Calculations on RuSi (Cmcm) (on the lattice of PtSi) with LAK yield an electronic DOS in a window of about ±0.2 eV centered on the Fermi energy of 0.763 states/eV per atom and a mean Fermi speed of 4.387 10⁵ m/s. Calculations on SrIn₂Se₄ (I422) (using the CaIn₂Se₄ cell parameters) with r2SCAN+D3(BJ) (remark: without LO-TO splitting) yield a maximum zone-center phonon frequency (no LO-TO splitting) of 255 1/cm. With r²SCAN, we obtain for Ta₂W₇ (P-3m1) a room-temperature resistivity of 5.2 μΩ cm. With PBEsol, we obtain for Sr₃GaO (Pm-3m) a ν (Hill average) of 0.296, a longitudinal sound speed in the polycrystalline material of 3.974 km/s, a vt (polycrystal) of 2.140 km/s and a θD from the mean sound velocity of 239.5 K. In the lab, unstrained Mn2CoSn (F-43m) shows a saturation moment per atom of 0.745 μB (polycrystal, 5 K, SQUID). With HSE06, we obtain for Mn₂CoSn (F-43m) ((111)-plane biaxial strain: +2%) (remark: doubtful: the run may have ended in a false, metastable or unconverged electronic or spin state) a net spin moment of 2.34 μ_B/atom. With vdW-DF, we obtain for B₃PAsSb (Imm2) (at 9 GPa) an atomic volume of 14.3 Å³/atom. With r²SCAN, we obtain for D022 NbNi₃ an electronic DOS in a window of about ±0.2 eV centered on the Fermi energy of 0.396 states/eV per atom, a mean Fermi speed of 4.213 10⁵ m/s, an orientationally averaged unscreened plasma frequency of 4.255 eV, a ħω_p,ab of 4.566 eV, a c-axis unscreened plasma energy of 3.553 eV and a direction-averaged ρλ of 13.35 10⁻¹⁶ Ω m². Calculations on Hf2GaSb3 (P-4m2) (at 1.5 GPa) with WC yield an atomic volume of 21.3 Å³/atom.